DFT results

Compound	Space group	Method	Highest mode slope [cm-1/GPa]	Highest mode Gruneisen parameter	Least Gruneisen parameter of modes from 50 cm-1	Bulk modulus [GPa]	measured
magnesium aluminum oxide MgAl4O7	C2/c	r2SCAN meta-GGA	5.9	0.89	-1.5	140	-
Al2MoO6	P42/mnm	r2SCAN meta-GGA	4.4	1.16	-3.3	232	-
calcium nickel germanide CaNiGe	P4/nmm	r2SCAN meta-GGA	4.6	1.33	1.0	65	-
lanthanum manganese gallium sulfide La3MnGaS7	P63	r2SCAN meta-GGA	7.7	1.19	0.41	59	-
zinc manganese fluoride ZnMnF5	C2/c	r2SCAN+U	5.9	0.59	-4.2	64	-
C40 Si2Ta	-	r2SCAN meta-GGA	3.0	1.40	1.0	195	bulk modulus = 192.5 GPa (295 K, resonant ultrasound spectroscopy)
BPS4	I222	r2SCAN+rVV10	4.1	0.07	-0.06	13	-
ZrSi2	Pnma	r2SCAN meta-GGA	4.1	1.25	0.5	116	-
strontium iridium oxide Sr4IrO6	R-3c	r2SCAN meta-GGA	4.9	0.89	0.63	106	-
ordered Cd0.5Zn0.5Te	P3m1	r2SCAN+rVV10	6.0	1.57	0.9	46	-
spinel CdFe2O4	Fd-3m	r2SCAN+U	5.2	1.33	-0.3	170	-
Ru-Zn compound RuZn3	I4/mmm	r2SCAN meta-GGA	3.3	2.10	1.5	151	-